Computed values

HfZrFe4 (P-3m1) | r2SCAN meta-GGA | volume per atom 14.8 Å3/atom
Ag3Pt (#139) | PET-OMat-S (machine-learned potential) | lowest optical-branch frequency at the BZ center (negative for an imaginary mode) 104.3 cm-1
C8H20AuF6N4P (#12), under 2 GPa | HSE06+D3 | theoretical bandgap 4.67 eV
SnTa2O6 (#15), under 20 GPa | MACE-MPA-0 (machine-learned potential) | volume per atom 10.9 Å3/atom; vs observed: SnTa2O6 (Cc) at ambient pressure: volume 12.85 Å³/atom (diffraction)
TiFe4In (F-43m) | r2SCAN meta-GGA (remark: doubtful; without LO-TO splitting) | highest optical phonon frequency at Γ 320 cm-1
SnCdPbTe3 (#156), biaxial ε_∥ = +3.6%, (0001) plane | HSE06 hybrid DFT | theoretical bandgap 0.44 eV
CdNiMg2 (#225) | HSE06 hybrid DFT (remark: without LO-TO splitting) | highest optical phonon frequency at Γ 258 cm-1
ordered Fe2CoSi0.25Ge0.75 (#215) | DFT (PBEsol) | bulk modulus K 232 GPa